Al [I4/mmm] | HISS | electronic density of states near the Fermi level (within about 0.4 eV): 0.321 states/eV per atom
CaMg2Pt [Pnma], neutral Ca-on-Pt antisite, 32-atom cell | HISS | electronic density of states near the Fermi level (within about 0.4 eV): 0.404 states/eV per atom
W2TiMoSi4 [Pmm2], Cr substituting for W (site 3 of 4), 1 in 8 | DFT (r2SCAN) | electronic density of states near the Fermi level (within about 0.4 eV): 0.494 states/eV per atom
cesium bismuth niobium oxide CsBiNb2O7 [Pmc21, no. 26] | DFT (r2SCAN) | cell length a: 11.54 Å | unit cell dimension b: 5.415 Å | unit-cell edge length c: 5.494 Å; vs measured: a = 11.37, b = 5.422, c = 5.496 Å (295 K, powder XRD, on the paper's own axes)
Sr3V2AsO7 [Cm], close pair | DFT (PBEsol) (remark: doubtful: the reference from which the result counts may be unsound) | pair interaction energy (negative = attractive): -2.378 eV
lanthanum iridium cobalt silicide LaIrCoSi2 [I-4m2, no. 119], neutral antisite Si on the Co sublattice, 25 atoms per supercell, pure elements as reference | DFT (r2SCAN) | defect formation energy: 1.29 eV
Pd-Ag-Sn compound Pd3Ag2Sn [P2/m, no. 10], substitutional In impurity at the Pd site (next to 6 Ag, 4 Pd and 2 Sn), 1 in every 12 substituted | DFT (r2SCAN) | substitution energy: 0.54 eV
Rh-Co-Ni-Al compound RhCo3Ni2Al6 [C2/m, no. 12], (001) surface, slab thickness = 12.2 Å | CHGNet 0.3.0 (machine-learned potential) | surface energy σ: 1.15 J m⁻²
platinum cobalt germanide PtCoGe, (010) slab, around 9 Å in thickness, indices relative to the ordered structure's axes | HISS | calculated bandgap energy: 0.00 eV
Ge3C2 [I-4m2, no. 119], neutral C vacancy (site 1 of 2), germanium-rich, 50 atoms/cell | SevenNet-0 (machine-learned potential) (remark: doubtful: it relaxed to a cell whose proportions differ from the given one's by over 8%) | defect formation energy: 1.74 eV
YPt2Al [P63/mmc], (11-20) surface, 10.8 Å film | DFT (PBEsol) | WF: 4.01 eV
Ga4Al2PAs5 [P1], neutral P-on-Al antisite (site 1 of 2), 24-atom cell, from the pure elements | DFT (r2SCAN) (remark: doubtful) | defect formation energy: 3.14 eV
CdMgSeTe [R3m, no. 160] | hybrid DFT (HSE06) | atomic volume: 30.8 Å³/atom
NiBa4SbO8 [Cmmm, no. 65] | PBEsol+DMFT | maximum PM-phase persistent d-shell moment: 1.049 Bohr magnetons | max. instantaneous d moment: 1.389 Bohr magnetons
platinum telluride PtTe5 [Cmmm, no. 65], (100) surface, slab thickness = 4.1 Å | MS-B86bl (remark: doubtful) | electronic density of states near the Fermi level (within about 0.2 eV): 0.621 states/eV per atom
Sc-Pt-Rh-In compound Sc2Pt7RhIn6 [Pm, no. 6] | DFT (PBEsol) (remark: doubtful: the cells may differ in a second way, such as a distortion that only some of them made, so their differences needn't come from the stated change) | electronic density of states near the Fermi level (within about 0.4 eV): 0.425 states/eV per atom
calcium vanadium oxide Ca5VO6 [C2/m, no. 12], substitutional S impurity at the O site (site 1 of 2), 1 in every 24 substituted | r2SCAN+rVV10 (remark: not the ground state) | total magnetic moment per cell: 12 Bohr magnetons | max. atomic spin moment ms: 2.422 Bohr magnetons
cesium tantalum oxide Cs3TaO4 [I-42m, no. 121] | hybrid DFT (HSE06) | calculated Eg^dir: 4.579 eV
Hf-Ta-Mn-Au compound Hf3TaMn2Au18 [I4mm, no. 107] | DFT (PBEsol) | atomic volume: 17.4 Å³/atom
Ca-Ga-Al compound Ca2GaAl2 [C2/m, no. 12], (010) surface, slab thickness = 4.5 Å | hybrid DFT (HSE06) | electronic density of states near the Fermi level (within about 0.2 eV): 0.416 states/eV per atom
strontium yttrium nickel germanide SrYNi2Ge4 [C2, no. 5], substitutional Ba impurity at the Sr site, 1 in every 4 substituted | r2SCAN+rVV10 | electronic density of states near the Fermi level (within about 0.4 eV): 0.399 states/eV per atom
FePd2Cu [I4/mmm], (100) surface, 3.9 Å film | HISS (remark: doubtful: the cells may be in different spin or electronic states, so their differences needn't come from the stated change) | electronic density of states near the Fermi level (within about 0.2 eV): 0.301 states/eV per atom | spin polarization ratio near the Fermi energy: -18.79 % | max. atomic spin moment ms: 3.669 Bohr magnetons
Zn3MgGe2Si2O12 [P1, no. 1] | DFT (r2SCAN) (remark: doubtful) | directionally averaged hole effective mass (harmonic mean): 3.110 m0
barium niobium silver oxide BaNb6AgO9 [Cm, no. 8], close dopant pair | DFT (r2SCAN) (remark: doubtful: the reference from which the result counts may be unsound) | pair interaction energy (negative = attractive): -0.726 eV
Ga3Al3N4P2 [P-4m2] | r2SCAN+D3(BJ)-ATM | calculated maximum bandgap in the neighbourhood of the Fermi energy: 0.823 eV | calculated highest occupied to lowest unoccupied eigenvalue gap: 0.823 eV
HgPF6Br [P1, no. 1], 2D sheet, N = 2 layers | PET-MAD-S 1.6+D3(BJ) (machine-learned potential) | energy of cleavage: 0.47 J m⁻²
cobalt telluride Co3Te4 [R-3m, no. 166], neutral Co vacancy (next to 6 Te), 28-atom host supercell | rVV10 | electronic density of states near the Fermi level (within about 0.4 eV): 0.970 states/eV per atom | spin polarization ratio near the Fermi energy: -21.97 % | total magnetic moment per cell: 4.793 Bohr magnetons | max. atomic spin moment ms: 0.700 Bohr magnetons
SnGeSi2O8 [P2, no. 3], substitutional vanadium impurity at the Sn site, 1 in every 4 substituted | hybrid DFT (HSE06) | calculated maximum bandgap in the neighbourhood of the Fermi energy: 3.103 eV | calculated highest occupied to lowest unoccupied eigenvalue gap: 3.103 eV | total magnetic moment per cell: 1 Bohr magnetons | max. atomic spin moment ms: 0.861 Bohr magnetons
calcium rhodium cobalt phosphide CaRhCoP2 [I-4m2, no. 119] | DFT (PBEsol) | ΔEf: -0.96 eV per atom
α-dilithium oxide, substitutional P impurity at the Li site, 1 in every 32 substituted | DFT (PBEsol) | substitution energy: 4.76 eV
Au-Cu compound Au3Cu2 [R-3m, no. 166], substitutional Pt impurity at the Au site (next to 9 Au and 3 Cu), 1 in every 21 substituted | DFT (r2SCAN) | electronic density of states near the Fermi level (within about 0.4 eV): 0.294 states/eV per atom
AgCNS [Pnnm, no. 58], substitutional Cd impurity at the Ag site, 1 in every 8 substituted | PET-OMat-S (machine-learned potential) | substitution energy: -0.47 eV